Band gap: calculated and measured

chalcopyrite CuAlSe2 (I-42d)
- calculated, PBE0: 2.93 eV
- calculated, r2SCAN: 1.50 eV
- calculated, GW (G₀W₀@HSE06): 2.37 eV
- experiment: 2.65 eV
- experiment: 2.6 eV

NaAlMo2O8 (C2/c)
- calculated, r2SCAN: 4.24 eV
- calculated, r2SCAN+rVV10: 4.23 eV
- calculated, HSE06: 5.32 eV
- experiment: 4.5 eV (optical gap, monoclinic, ceramic, diffuse reflectance)

lorándite TlAsS2
- calculated, r2SCAN: 1.93 eV
- calculated, PBEsol: 1.32 eV
- calculated, PBE0: 3.18 eV
- experiment: 1.8 eV (lorandite)
- experiment: 2.25 eV (lorandite, single crystal, polarized optical spectroscopy)

Na2In2GeS6 (Cc)
- calculated, mBJ: 3.49 eV
- calculated, r2SCAN: 2.81 eV
- calculated, PBE0: 4.13 eV
- experiment: 3.17 eV (powder, 298 K, UV-vis diffuse reflectance)

A15 Nb3In
- calculated, PBE: 0.00 eV
- calculated, PBEsol: 0.00 eV
- calculated, HSE06: 0.00 eV
- experiment: 0 eV (a metal, no gap)

Chevrel-phase PbMo6Se8
- calculated, HSE06: 0.00 eV
- calculated, r2SCAN: 0.00 eV
- calculated, r2SCAN+rVV10: 0.00 eV
- experiment: 0 eV (Chevrel phase, a metal, no gap)

LaFePO (P4/nmm)
- calculated, r2SCAN: 0.09 eV
- experiment: 0 eV (a metal, no gap)

Bi2Hg3S2Cl8 (C2/m)
- calculated, PBE0: 4.63 eV
- calculated, PBEsol: 2.91 eV
- calculated, LDA: 2.74 eV
- experiment: 3.26 eV (optical measurement)

V2AlC MAX phase (P63/mmc)
- calculated, HSE06: 0.00 eV
- calculated, PBEsol: 0.00 eV
- calculated, PBE: 0.00 eV
- experiment: 0 eV (MAX phase, a metal, no gap)

Cs2TeI6 (Fm-3m)
- calculated, PBE: 1.41 eV
- calculated, HSE06: 1.92 eV
- calculated, r2SCAN: 1.60 eV
- experiment: 1.59 eV (optical gap, approximate, UV-visible diffuse reflectance)

Ti3GaO (Cmcm)
- calculated, r2SCAN: 0.00 eV
- calculated, HSE06: 0.00 eV
- calculated, PBEsol: 0.00 eV
- experiment: 0 eV (metallic, no gap)

Ag2SO4 (Fddd)
- calculated, r2SCAN+rVV10: 1.73 eV
- calculated, HSE06: 3.12 eV
- calculated, LDA: 1.05 eV
- experiment: 3.86 eV (orthorhombic, powder, 300 K, UV-vis-NIR diffuse reflectance)